Computed values

crystal & space group & case & theory & remark & result & observed \\
\hline
rhombohedral BiFeO3 & R3c, rhombohedral & - & WC & not the ground state & magnetic moment 0.8 μB/atom & BiFeO3 (perovskite): saturation moment per atom 0.01 μB (in a saturating field, 5 K, weak ferromagnetism of canted antiferromagnet, epitaxial film, SQUID magnetometry) \\
Ta2NbC3 & I4/mmm & - & DFT (PBEsol) & - & formation energy -0.7 eV/atom & - \\
HfTi3Si8 & C222, orthorhombic & neutral antisite Hf on the Ti sublattice (site 1 of 2), 24-atom supercell & DFT-LDA & - & mean outward shift of the defect site's first shell of neighbours 0.052 Å; largest shift of a host atom 0.067 Å & - \\
monoclinic Co3Se4 (001) surface & - & film 5.3 angstroms in thickness & rSCAN & - & magnetic moment 0.4 μB/atom & - \\
KRbAu2 (110) surface & Fm-3m, cubic & film 5.8 angstroms in thickness & HSE06 hybrid DFT & - & ionization potential 3.6 eV & - \\
AgCd2AlTe4 & Amm2, orthorhombic & Fe on the Cd site (site 2 of 2), 25% Fe doping & AM05 & - & net spin moment of the cell 3.945 μB; largest spin moment on one atom 3.186 μB & - \\
In2AsSb (100) surface & Pmn2_1, orthorhombic & film 6.8 angstroms in thickness & DFT (PBE) & - & computed smallest direct gap 0.432 eV & InAs0.50Sb0.50 (alloy, zinc blende, F-43m): band gap 0.11 eV (film, 5 K, magneto-infrared transmission) \\
LaRuSi & P4/nmm & Cu substituting for Ru, 1 in 8 & PET-OMat-S (machine-learned potential) & - & substitution energy 1.4 eV & - \\